Simulation summary

Task: estimate the DFT (LDA) result for a (001)-oriented surface of orthorhombic niobium iridium silicide (NbIrSi) in Pnma, #62 (10.9 Å film).
Answer: work function 4.33 eV

Task: estimate the r2SCAN+rVV10 result for the (001) surface of Co3B in Pnma (4.3 Å film).
Answer: work function 5.02 eV

Q: What does PBE+D3(BJ) give for a nanosheet of monoclinic SbGaSe₂Te in C2/m, #12 (1 layer)?
A: The work function is 5.26 eV.

Q: What does DFT-PBEsol give for the (0001) surface of hcp Pd in P63/mmc (9.3 Å film)?
A: The work function is 5.39 eV.
In experiments on Pd (fcc, Fm-3m), the work function is 4.97 eV (photoelectric).

Task: estimate the DFT-PBE result for a (100)-oriented surface of monoclinic tungsten arsenide (WAs₂) in C2/m, #12 (4.0 Å film).
Answer: work function 4.46 eV

Q: What does DFT-PBE give for a (010)-oriented orthorhombic ordered NiGe₀.₅Si₀.₅ surface in Pmc2₁, #26 (5.7 Å film)?
A: The work function is 4.39 eV.

Task: estimate the DFT (LDA) result for a nanosheet of monoclinic tantalum tin selenide (TaSnSe₄) in P2/m, #10 (1 layer).
Answer: work function 5.54 eV

Task: estimate the DFT (r2SCAN) result for a (110)-oriented surface of tetragonal Ti₂CoAl₃ intermetallic in P4mm, #99 (8.2 Å film).
Answer: work function 4.19 eV

Q: What does optB88-vdW give for a (100)-oriented orthorhombic ordered NbAs₀.₅P₀.₅ surface in Pmm2, #25 (8.4 Å film)?
A: The work function is 4.86 eV.

Q: What does DFT-PBE give for a (101̄0)-oriented surface of trigonal manganese niobium phosphide (MnNbP₂) in P3̄m1, #164 (11.5 Å film)?
A: The work function is 4.94 eV.

Q: What does DFT (LDA) give for the (100) surface of Mg3Zn2O5 in C2/m (4.3 Å film)?
A: The work function is 5.21 eV.

Q: What does RPBE give for a (001)-oriented tetragonal Ti₃CN₂ surface in I4/mmm, #139 (12.7 Å film)?
A: The work function is 2.73 eV.

Q: What does DFT-PBE give for a (112̄0)-oriented surface of rhombohedral lithium osmium oxide (LiOsO₃) in R3̄c, #167 (5.1 Å film)?
A: The work function is 5.10 eV.

Q: What does DFT-PBEsol give for the (101) surface of CaCo2As2 in I4/mmm (3.7 Å film)?
A: The work function is 4.55 eV.

Q: What does DFT (r2SCAN) give for a sheet of PtTe in R-3m (3 layers)?
A: The work function is 4.71 eV.

Task: estimate the DFT (LDA) result for a (001)-oriented C49 TiSi₂ surface (3.5 Å film).
Answer: work function 4.54 eV
In experiments on TiSi2 (Fddd), the work function is 3.95 eV.

Q: What does PBE+D3(BJ) give for a nanosheet of monoclinic ordered Sn₀.₅Ge₀.₅Se₂ in P2/m, #10 (2 layers) (remark: doubtful)?
A: The work function is 5.67 eV.

Task: estimate the DFT (r2SCAN) result for a (110) film of CoFe (about 12 Å thick).
Answer: work function 4.89 eV

Q: What does DFT (LDA) give for the (11-20) surface of NaMoO2 in R-3m (7.1 Å film)?
A: The work function is 2.91 eV.

Q: What does DFT (r2SCAN) give for a (010)-oriented surface of orthorhombic Fe₃Co₂ intermetallic in Fmmm, #69 (3.9 Å film)?
A: The work function is 4.85 eV.

Q: What does DFT-PBE give for a (112̄0)-oriented surface of trigonal WMo₂ intermetallic in P3̄m1, #164 (6.7 Å film)?
A: The work function is 4.77 eV.

Q: What does DFT (r2SCAN) give for a (112̄0)-oriented surface of hexagonal BaAu₂ intermetallic in P6/mmm, #191 (9.6 Å film)?
A: The work function is 3.06 eV.

Q: What does DFT-PBEsol give for a (110)-oriented L10 PtFe surface (5.7 Å film)?
A: The work function is 5.09 eV.

Q: What does DFT-PBEsol give for a (001)-oriented surface of cubic sodium silicide (NaSi₂) in P4₁32, #213 (8.0 Å film)?
A: The work function is 2.97 eV.

Q: What does DFT-PBE give for a (100)-oriented tetragonal PbSi₂Ge₃ surface in I4̄m2, #119 (4.1 Å film)?
A: The work function is 4.28 eV.

Q: What does DFT (LDA) give for a (112̄0)-oriented surface of moncheite (PtTe₂) (8.1 Å film)?
A: The work function is 5.06 eV.
In experiments on PtTe2 (1T, P-3m1), the work function is 4.65 eV (single crystal, (001) face, ultraviolet photoelectron spectroscopy).

Task: estimate the PBE+D3 result for a (110)-oriented fluorite-type Al₂Cu surface (6.1 Å film).
Answer: work function 4.36 eV

Q: What does DFT (LDA) give for a (100)-oriented surface of orthorhombic cobalt nickel silicide (CoNi₂Si₆) in Immm, #71 (3.8 Å film)?
A: The work function is 4.80 eV.

Task: estimate the vdW-DF-cx result for a (100)-oriented surface of tetragonal TiAl intermetallic in P4/nmm, #129 (7.0 Å film).
Answer: work function 3.19 eV

Q: What does DFT-PBE give for a (001)-oriented surface of tetragonal iron nickel oxide (Fe₂NiO₃) in I4/mmm, #139 (6.5 Å film)?
A: The work function is 3.85 eV.

Task: estimate the DFT-PBE result for the (010) surface of Ta6CN5 in Amm2 (9.1 Å film).
Answer: work function 4.61 eV

Task: estimate the DFT-PBEsol result for a (100)-oriented surface of monoclinic IrCu₅ intermetallic in C2/m, #12 (6.3 Å film).
Answer: work function 5.15 eV